Computed values

carlinite (dithallium sulfide) (on the r2SCAN+rVV10 structure) was studied in DD-r²SCANH with spin-orbit coupling, where its calculated Eg^dir equals 1.48 eV. When it is measured, the band gap is 1.12 eV (anti-CdI2-type superstructure, optical absorption).
CsTmCdTe3 [Cmcm] (on the r2SCAN+rVV10 structure) was studied in DD-RSH-CAM (remark: 4f levels left out), where its calculated Eg^dir equals 2.65 eV. In experiments on it, the band gap is 2.01 eV (orthorhombic).
SrTa2O6 [Pnma] was studied in HSE06, where its lattice parameter a equals 11.050 Å, its unit cell dimension b equals 7.634 Å and its c equals 5.627 Å. When SrTa2O6 (Pnma) is measured, a = 11.013, b = 7.632, c = 5.621 Å (diffraction, on the paper's own axes).
Within HSE06 with spin-orbit coupling, TlTaS3 [Pnma] (on the r2SCAN structure) is found to have a calculated Eg^dir of 1.12 eV. When it is measured, the band gap is 0.78 eV (chain structure of edge-sharing double octahedra, powder, optical measurement).
Within SCAN, CsBa2SnS4Cl [P21/c] is found to have a volume of 31.3 Å³ per atom. When it is measured, the volume is 30.44 Å³/atom (153 K, diffraction).
Within PBE+D3, hexagonal dinickel phosphide is found to have a volume of 10.8 Å³ per atom. Experimentally, it has a volume of 11.17 Å³/atom (diffraction).
OsO2 [P42/mnm] was studied in r²SCAN0, where its calculated Eg^dir equals 1.90 eV.
rock-salt niobium(IV) carbide [Fm-3m] was studied in r²SCANh, where its G_iso equals 225 GPa, its isotropic Young's modulus equals 549 GPa, its aggregate Poisson's ratio equals 0.217, its elastic constant C11 equals 710 GPa, its elastic constant C12 equals 130 GPa and its elastic constant C13 equals 130 GPa. Measurements on it find a shear modulus of 188 GPa (B1, 300 K), a Young's modulus of 580 GPa, a Poisson's ratio of 0.21 (fcc), a C11 of 620 GPa (rock salt, single crystal) and a C12 of 200 GPa (rock salt, single crystal).
Within PBE+D3, spinel CdCr2S4 [Fd-3m] (remark: D3 may have made this false) is found to have a ΔHf of -0.80 eV/atom.
dipotassium tetraborate [P-1] was studied in rVV10, where its ΔHf equals -2.51 eV/atom. Measurements on K2B4O7 (phase not stated) find a formation enthalpy of -796.9 kcal/mol (polycrystal, 298 K, solution calorimetry).
Within r²SCAN+D4, CdSb [Pbca] is found to have a ΔHf of -0.09 eV/atom. Experiment gives it a formation enthalpy of -14 kJ/mol (298 K, thermochemical tables).
Within HSEsol, ScSI [Pmmn] is found to have a ΔHf of -1.88 eV/atom.